First-principles data

Within DFT (r2SCAN), orthorhombic Ca$_{3}$La$_{3}$Ge$_{4}$ (space group Amm2) is found to have a bulk elastic modulus of 53 GPa. Within DFT (r2SCAN), tetragonal Lu$_{16}$V$_{15}$O$_{60}$(AsO$_{4}$) (space group I-4m2) is found to have a calculated energy gap of 3.38 eV. The (112) surface plane of tetragonal KCuSn$_{3}$ (space group I4mm) was studied in DFT (r2SCAN), where its E$_{surf}$ equals 0.45 J/m². Within DFT (r2SCAN), the (110) surface of AgCuZnSiTe4 (space group I-4) (remark: on (110), next to Ag and Cu) is found to have a dissociative adsorption barrier of gas-phase H$_{2}$ (r2SCAN) of 0.541 eV, a r2SCAN activation energy for dissociation of adsorbed H$_{2}$ of 0.71 eV, a r2SCAN TS energy for H$_{2}$ dissociation relative to the gas-phase molecule and clean surface of 0.54 eV and an E$_{FS}$(H$_{2}$ dissociation, adjacent fragments, r²SCAN) of 0.50 eV. As measured, CdAl2Se4 (I-4) has a band gap of 2.95 eV (single crystal, 295 K, transmittance and reflectance) and a band gap of 3.08 eV (13 K, optical energy gap). defect chalcopyrite CdAl$_{2}$Se$_{4}$ (space group I-4) was studied in QSGW with the vertex, where its E$_{g}$ (QSGW with vertex corrections) equals 3.81 eV and its vertex-corrected QSGW direct band gap equals 3.81 eV. Within evGW0 from r2SCAN, BeGeAs2 (space group I-42d) is found to have a lowest direct quasiparticle bandgap at the evGW₀ level of 1.95 eV. CaWF6 (space group R-3) was studied in r2SCAN+U, where its calculated minimum direct band gap equals 2.39 eV. Within DFT (r2SCAN), the (100) surface plane of monoclinic Ba$_{2}$SnS$_{4}$ (space group P2$_{1}$/c) is found to have an E$_{surf}$ of 0.41 J/m². Within DFT (r2SCAN), the point defect C$_{i}$ in monoclinic In$_{3}$AlN$_{4}$ (space group Cm) (remark: may include the filling of a band) is found to have a binding energy of a single interstitial C atom of -3.40 eV. Within r2SCAN+rVV10, GaBi2Te (space group P4/mmm) is found to have an average volume per atom of 30.3 Å³ per atom. Within r2SCAN+rVV10, the (10-10) surface plane of hexagonal Zr$_{5}$In$_{3}$Si (space group P6$_{3}$/mcm) is found to have a work function Φ of 4.60 eV. Within RPBE, the (201) surface plane of orthorhombic NiGe$_{2}$ (space group Cmce) (no spin) is found to have a work function Φ of 4.39 eV. Within DFT (r2SCAN), tetragonal Sc$_{2}$Ni$_{2}$Al (space group P4/mbm) is found to have an elongation of the crystal's equilibrium form of 1, a flatness of the equilibrium crystal shape of 1.051, a percentage area of the main crystallographic form in the equilibrium habit of 30 %, a weighted surface energy γ̄ (Wulff shape) of 1.52 J/m², a nanoparticle formation energy (size 5 nm) of -0.338 eV/atom and an equilibrium morphology sphericity of 0.96. The (112) surface of SrMg6In2 (space group P4/mmm) was studied in DFT (r2SCAN), where its r2SCAN energy change on adsorption of NH$_{3}$ without dissociation equals -0.80 eV. The point defect Mn$_{Ga}$ in monoclinic GaNb(PO$_{4}$)$_{2}$(SO$_{4}$) (space group Cc) was studied in the study of a defect in HSE06 (with r2SCAN's lattice and size correction), where its HSE06 donor ionization energy equals 3.45 eV and its HSE06 acceptor ionisation energy of the defect, measured from the top of the valence band equals 3.49 eV. orthorhombic ScNiB$_{2}$ (space group Pnma) was studied in DFT (r2SCAN), where its average volume per atom equals 10.3 Å³ per atom.